First-principles data

Crystal  Symmetry  System  Functional  Remark  Result  lab value
platinum ditelluride (PtTe2)  -  two-dimensional (2D) nanosheet, in-plane ε_xx = ε_yy = +4%  PBEsol  -  ionization potential 4.83 eV  -
rock-salt ScN  Fm-3m  -  PBEsol  without LO-TO splitting  ω_max(Γ) 305 1/cm  ScN (Fm-3m): highest zone-centre phonon 340.7 cm⁻¹ (film, spectroscopic ellipsometry)